Calculated properties

We ran GGA-PBEsol on monoclinic In6Sn [C2/m] (-1.5% (001) biaxial strain) and found that its volume is 25.3 Å³ per atom.

We ran PBEsol+D3(BJ) on orthorhombic MgSeO4 [Cmcm] and found that its volume is 11.9 Å³ per atom.

We ran LAK on rhombohedral Zn3GeO4 [R3m] (+1.5% (0001) biaxial strain) and found that its calculated band gap is 0.81 eV.

When tetragonal Zn2LaTaN4 [I-4m2] is calculated with PET-OMat-S (machine-learned potential), the volume is 13.5 Å³ per atom.

We ran AM05 on orthorhombic Ru3CN2 [Amm2] and found that its density of states within about 0.2 eV of the Fermi level is 0.657 states/eV per atom.

We ran GGA-PBEsol on trigonal NiCuIn [P3m1] (at 10 GPa) and found that its density of states within about 0.4 eV of the Fermi level is 0.475 states/eV per atom.

We ran DFT-LDA on cubic perovskite CsHgF3 [Pm-3m] and found that its calculated smallest direct gap is 2.211 eV.

When orthorhombic NbW [Cmmm] is calculated with r2SCAN meta-GGA (remark: without LO-TO splitting), the highest zone-center phonon is 230 cm⁻¹.

We ran GGA-PBEsol on orthorhombic BaPbO3 (+1% strain along [100], no Poisson relaxation) (remark: without LO-TO splitting) and found that its highest zone-center phonon is 581 cm⁻¹.

When rhombohedral LiAgCl2 [R-3m] (under uniaxial strain of -3% in the [0001] direction) is calculated with GGA-PBE, the hole mass (harmonic mean over directions) is 1.089 m_e, the energy relative to the unstrained cell is 2.066 meV/atom and the uniaxial stress, positive in tension is -0.986 GPa.

In the lab, unstrained ZnS (8-layer polytype, P63mc) shows a volume of 19.71 Å³/atom (diffraction). We ran GGA-PBE on 8H-ZnS (under uniaxial strain of +1% in the [0001] direction) and found that its volume is 20.3 Å³ per atom.

We ran PET-OMat-S (machine-learned potential) on hexagonal Fe2CoNi [P-6m2] (+2% (11-20) biaxial strain) (remark: doubtful) and found that its energy relative to the unstrained cell is 6.814 meV/atom and its mean in-plane stress, positive in tension is 3.172 GPa.

We ran HSE06@PBE on trigonal Al4TeSe2S [P3m1] and found that its calculated smallest direct gap is 2.054 eV.

We ran SevenNet-0 (machine-learned potential) on rhombohedral ScGaN2 [R-3m] (same cell size and shape as ScAlN2) and found that its bulk modulus is 246 GPa.

We ran GGA-PBE on cubic Ag2LiScCl6 [Fm-3m] (at 1.5 GPa) and found that its volume is 22.9 Å³ per atom.

We ran MACE-MPA-0 (machine-learned potential) on YScNb2O8 [P1] (-0.5% uniaxial strain along [010]) and found that its energy relative to the unstrained cell is 0.174 meV/atom and its uniaxial stress, positive in tension is -0.934 GPa.

When rhombohedral CsHgAs3O6 [R3] (+2% (0001) biaxial strain) is calculated with r2SCAN meta-GGA, the lattice constant a is 9.998 Å, the lattice constant c is 7.906 Å, the density is 4.763 g/cm³, the mean distance to the nearest neighbour is 1.906 Å, the shortest distance from O to its first shell of neighbours is 1.685 Å and the longest distance from O to its first shell of neighbours is 1.824 Å.

When trigonal YbCrMnBi2 [P3m1] (+1% (0001) biaxial strain) is calculated with PET-OMat-S (machine-learned potential) (remark: doubtful: it relaxed to a cell whose proportions differ from the given one's by over 8%), the volume is 26.7 Å³ per atom.

When orthorhombic Na2HgGeO4 [Pmm2] is calculated with revPBE, the calculated band gap is 0.00 eV.

We ran EAM (force field) on cubic PdNi [Fd-3m] and found that its bulk modulus is 155 GPa.

We ran GGA-PBE on a sheet of WSSe (remark: doubtful) and found that its electron affinity is 4.10 eV.

When tetragonal InAlSb2 [P-4m2] is calculated with GW (G0W0 from PBE), the calculated band gap is 1.14 eV.

Experiment gives unstrained PdSe2 (Pbca) a volume of 21.20 Å³/atom (diffraction). When pyrite-type PdSe2 (-1% (111) biaxial strain) is calculated with MACE-MPA-0 (machine-learned potential), the volume is 20.2 Å³ per atom.

We ran PET-MAD-S 1.6 (machine-learned potential) on B2 MgSc [Pm-3m] (-1% uniaxial strain along [110]) and found that its lowest optical phonon at the zone centre (negative if imaginary) is 273.0 cm⁻¹.

When orthorhombic CdZn3S2Te2 [Cmm2] (+1% (010) biaxial strain) is calculated with r2SCAN meta-GGA, the energy relative to the unstrained cell is 1.422 meV/atom and the mean in-plane stress, positive in tension is 0.999 GPa.

We ran r2SCAN meta-GGA on trigonal CdZnO2 [P3m1] (-1% (0001) biaxial strain) and found that its lattice constant a is 3.361 Å, its lattice constant c is 22.76 Å, its density is 6.258 g/cm³, its mean distance to the nearest neighbour is 2.039 Å, its shortest distance from O to its first shell of neighbours is 1.938 Å and its longest distance from O to its first shell of neighbours is 2.207 Å.

When 3R-InSe (+2.25% strain along [11-20], no Poisson relaxation) is calculated with PBE+D3(BJ), the energy relative to the unstrained cell is 2.843 meV/atom and the uniaxial stress, positive in tension is 1.353 GPa.

We ran GGA-PBE on Na2Pt [P63/mmc] (+1.5% biaxial strain in the (10-10) plane) and found that its volume is 22.0 Å³ per atom.

We ran GGA-PBE on orthorhombic CsAuO [Cmcm] and found that its calculated band gap is 1.55 eV.

When hexagonal CaHgOS [P63mc] is calculated with HSE06@PBE, the calculated band gap is 1.77 eV.

We ran r2SCAN meta-GGA on monoclinic Pd3Ni [C2/c] and found that its density of states within about 0.2 eV of the Fermi level is 0.829 states/eV per atom, its spin polarisation near the Fermi level is -59.36 % and its largest spin moment on one atom is 1.144 μB.

When cubic HfFe2 [Fd-3m] is calculated with SevenNet-0 (machine-learned potential), the volume is 14.3 Å³ per atom.